Computed values

With HSE12, we obtain for HfAgZn2 in F-43m a DOS near EF (about ±0.2 eV) of 0.281 states/eV per atom, a mean Fermi speed of 8.726 10⁵ m/s, a G_VRH of 32.37 GPa, a Young's modulus (Voigt–Reuss–Hill average) of 88.54 GPa, a single-crystal elastic constant C11 of 130.3 GPa and a single-crystal elastic constant C12 of 102.1 GPa.
With GAM, we obtain for Zn2Mg3O5 in R-3m, No. 166 a hole eff. mass (directional harmonic avg.) of 1.211 m_e.
With PBEsol, we obtain for V3Ge2Sn in Imm2, No. 44 (remark: doubtful: it relaxed to a cell whose proportions differ from the given one's by over 8%) a calculated E_gap of 0.0 eV.
Calculations on V2CAl in R-3m, No. 166 (on the lattice of V2CSn) with r²SCAN yield a basal-plane ρe-ph at 300 K of 60.66 μΩ·cm, a phonon-induced electrical resistivity in the c direction at 300 K of 68.51 μΩ·cm, a dimensionless electron–phonon coupling λel-ph of 0.879 and a conduction-electron mean free path at 300 K of 1.913 nm. In the lab, unstrained V2CAl (P63/mmc) shows a resistivity of 25 μΩ cm (300 K) and a resistivity of 26 μΩ cm (295 K).
With r²SCAN, we obtain for YCa2S3 in P-3m1, No. 164 (+1.5% uniaxial strain along [0001]) (remark: without LO-TO splitting) an ω_max(Γ) of 306 cm⁻¹.
With HSE12s, we obtain for In3Zr3Mg2 in C222, No. 21 a cell volume per atom of 22 A^3/atom.
With MACE-MPA-0+D3(BJ) (machine-learned potential), we obtain for In5AsP2SO2 in Pmm2 a frequency of the highest optical mode at Γ in the computed cell of 474.9 cm⁻¹.
Calculations on Y2CN2O2 in P63/mmc, No. 194 (+0.75% uniaxial strain along [0001]) with rev-vdW-DF2 yield a calculated E_gap of 3.8 eV.